Calculated properties

formula & symmetry & case & functional & remark & result & observed \\
\hline
Ni6 P4 Y1 & P-6m2 & - & r²SCAN & - & volume 12.2 Å³ per atom & - \\
ordered ZnS0.5Se0.5 & I41/amd & under 2 GPa pressure & SevenNet-l3i5 (machine-learned potential) & without LO-TO splitting & highest zone-center phonon 241 cm⁻¹ & - \\
ZnSe (zinc selenide) & - & - & Stillinger-Weber (force field) & - & volume 22.8 Å³ per atom & volume 22.76 Å³/atom (diffraction) \\
ordered PbSe0.6Te0.4 & Immm & under 4 GPa pressure & LDA & - & volume 27.2 Å³ per atom & - \\
KNaLiP & R3m & - & LDA & - & formation energy -0.46 eV per atom & - \\
Ga1 Pd1 Pt2 & Fmmm & - & vdW-DF3-opt1 & - & density of states within about 0.2 eV of the Fermi level 0.598 states/eV per atom & - \\
Ag2 Ti1 & P6/mmm & - & r²SCAN & - & volume 17.0 Å³ per atom & - \\
C3 Ta1 Ti1 W1 & P3m1 & - & HSE06 & - & density of states within about 0.2 eV of the Fermi level 0.261 states/eV per atom & - \\
CsH2I & Pmmn & - & MS2 & - & volume 31.8 Å³ per atom & - \\
Au2 Ta3 & I4/mmm & - & PET-OMat-S (machine-learned potential) & - & volume 17.9 Å³ per atom & - \\
Cs3H2F & Immm & - & GGA-PBEsol & - & computed band gap 2.62 eV & - \\
InAlN2 & P3m1 & at 2 GPa & PET-OMAD-S (machine-learned potential) & - & volume 12.8 Å³ per atom & - \\
Co2 Fe1 Pb1 & Fm-3m & - & HSE06 & without LO-TO splitting & highest zone-center phonon 189 cm⁻¹ & - \\
Al2 Cs1 Rb1 S4 & C2 & -3% strain along the [010] axis, no transverse cell relaxation & r²SCAN & - & mean distance to the nearest neighbour 2.572 Å; shortest distance from Rb to its first shell of neighbours 3.535 Å; longest distance from Rb to its first shell of neighbours 3.679 Å & - \\
O4 Pb2 Ti1 Zr3 & Amm2 & - & HSE06 & - & magnetic moment 0.18 μB per atom & - \\
Au1 Cu1 La1 Mg1 & R3m & using the MgLaPtAu cell parameters & r²SCAN & - & resistivity from phonons at 300 K (in the basal plane) 20.73 μΩ cm; resistivity from phonons at 300 K (along c) 59.48 μΩ cm; electron-phonon coupling constant λ 0.575; electrons' mean free path at 300 K 5.197 nm & - \\
Ga2 In2 S3 Se1 & R3m & - & r²SCAN+D3(BJ) & - & lowest optical phonon at the zone centre (negative if imaginary) 20.70 cm⁻¹ & - \\
Cd1 Hg2 S3 & Cmc21 & - & AM05 & - & electron effective mass 0.05 electron masses & - \\
TiW3Si8 & Pmmm & - & r²SCAN & - & volume 13.5 Å³ per atom & - \\
NaNbO3 & P4mm & - & GGA-PBEsol & without LO-TO splitting & highest zone-center phonon 644 cm⁻¹ & - \\
Ge1 Hf1 & Cmcm & - & GGA-PBEsol & doubtful & mean Fermi velocity 4.671 10⁵ m/s & - \\
O6 S1 Te1 & R-3 & using the TeSeO6 cell parameters & LDA & without LO-TO splitting & highest zone-center phonon 710 cm⁻¹ & - \\
O2 Ti3 V1 Zr2 & Imm2 & -2.4% strain applied along the [010] axis & PET-MAD-S 1.6 (machine-learned potential) & - & volume 14.3 Å³ per atom & - \\
CaLaPd2As2 & P-3m1 & +1.2% uniaxial strain along [11-20] & PET-OMat-S (machine-learned potential) & - & energy relative to the unstrained cell 0.820 meV/atom; uniaxial stress, positive in tension 0.981 GPa & - \\